## PaOsAl2 (Fm-3m)
r2SCAN results
cell volume per atom: 18 A^3/atom

## TiHg (P4/mmm)
r2SCAN results
cell volume per atom: 19 A^3/atom
experiment: volume 18.29 Å³/atom (diffraction)

## Er6Ag2In (Immm)
r2SCAN results
cell volume per atom: 27 A^3/atom

## scheelite-type potassium metaperiodate
HSE06 results
cell volume per atom: 18 A^3/atom
experiment: volume 17.49 Å³/atom (diffraction)